First-principles data

| crystal | symmetry | system | method | remark | mean atomic volume [Å³ per atom] | observed |
|---|---|---|---|---|---|---|
| TaW3Te8 | Imm2 | - | rev-vdW-DF2 | - | 26 | - |
| Cs2Ge2Br3I3 | Pmmm | under 0.5 GPa pressure | MACE-MPA-0 (machine-learned potential) | - | 39 | - |
| Pb2NbSnO6 | Pmm2 | - | PBE | - | 16 | - |
| tetragonal SrTiO3 | - | - | PBE | - | 12 | volume = 11.84 Å³/atom (diffraction) |
| Mn2IrCo | C2/m | under 2.5 GPa pressure | PET-OMat-S (machine-learned potential) | not the ground state | 12 | - |
| TiVN2 | Pmm2 | -1% biaxial strain in the (010) plane | LAK | - | 9 | - |
| CdSnO2 | P4mm | - | PBE+D3(BJ) | - | 17 | - |
| Tl6SiGeF14 | Cmmm | at 3 GPa | PBEsol | - | 16 | - |
| FeNiB2 | Pmn21 | (001) biaxial strain, ε = -1% | LDA | - | 7 | - |
| Ti2TaNi6Pt3 | Pmm2 | - | LDA | - | 12 | - |
| elpasolite Cs2LiYCl6 | - | +2% strain applied along the [110] axis | PBEsol | - | 28 | unstrained Cs2LiYCl6 (Fm-3m): volume = 28.82 Å³/atom (diffraction) |
| ordered Ta0.5Nb0.5N | Imm2 | (001) biaxial strain, ε = +0.8% | PBE | - | 11 | - |
| Hf2TiGeO8 | P2 | - | PBEsol | - | 12 | - |
| AlNO4 | P3221 | - | PBE | - | 10 | - |
| InGaTe2 | I222 | - | PBEsol | - | 28 | - |
| Pb2ZrTiO6 | Pmm2 | - | PBE+U | - | 14 | - |
| w-AlN | - | - | LDA | - | 10 | volume = 10.43 Å³/atom (diffraction) |
| GeSi5 | Pmma | -1.6% uniaxial strain along [010] | Tersoff (force field) | - | 20 | - |
| Fe6PtNi | P4/mmm | -1.5% strain applied along the [100] axis | EAM (force field) | - | 11 | - |
| Ti2SiN4 | I-42d | - | PBE | - | 11 | - |
| Cs2FeGaS4 | C2 | +3% biaxial strain in the (001) plane | LDA | - | 29 | - |
| Mo4Cr4CN7 | P3m1 | (0001) biaxial strain, ε = -2% | PBE | doubtful | 9 | - |
| Y3In2Al2GaN8 | Cm | -1.2% uniaxial strain along [100] | PBEsol | - | 12 | - |
| Bi2Te3 | R-3m | - | rev-vdW-DF2 | - | 36 | volume = 33.87 Å³/atom (diffraction) |